Simulation summary

[PBE+D3(BJ)] ZnMgCl4 in C2/m, no. 12: cell volume per atom = 21.6 Å^3/atom
[PBEsol] Si4Ge3C in P-43m, no. 215: cell volume per atom = 17.9 Å^3/atom
[PET-OMat-S (machine-learned potential)] MoWGe2Si2 in C2/m, no. 12: cell volume per atom = 14.5 Å^3/atom
[PET-OMat-S (machine-learned potential)] GeSiN2 in I-42d, no. 122: cell volume per atom = 12.3 Å^3/atom
[LDA+U] TiNaRbO3 in C2/c, no. 15: cell volume per atom = 14.3 Å^3/atom
[PBEsol] Ta2HfSi6 in C222: cell volume per atom = 14.7 Å^3/atom
[PBEsol] chalcopyrite InCuS2 in I-42d, no. 122: cell volume per atom = 20.8 Å^3/atom [expt.: volume 21.22 Å³/atom (diffraction)]
[MACE-MPA-0 (machine-learned potential)] TiNbSrBaO6 in P4/nmm, no. 129: cell volume per atom = 13.4 Å^3/atom
[PET-OMat-S (machine-learned potential)] zinc-blende InSb in F-43m: cell volume per atom = 36.5 Å^3/atom [expt.: volume 33.98 Å³/atom (diffraction)]
[PBEsol] Al2AsSb in P-4m2, no. 115: cell volume per atom = 25.9 Å^3/atom
[LDA] Al4InSb5 in Cm, no. 8: cell volume per atom = 29.4 Å^3/atom
[PET-OMat-S (machine-learned potential)] Ti2ZrHf2N5 in Imm2, no. 44: cell volume per atom = 11.0 Å^3/atom
[PET-OMat-S (machine-learned potential)] TiHf3 in Imm2, no. 44: cell volume per atom = 21.3 Å^3/atom
[GFN1-xTB (tight binding)] ZrGeSi4N8 in Pm, no. 6: cell volume per atom = 11.8 Å^3/atom
[PBEsol] AlGaPSb in P3m1, no. 156: cell volume per atom = 24.5 Å^3/atom
[MACE-MPA-0 (machine-learned potential)] NbPb2ScO6 in Pmm2, no. 25: cell volume per atom = 14.5 Å^3/atom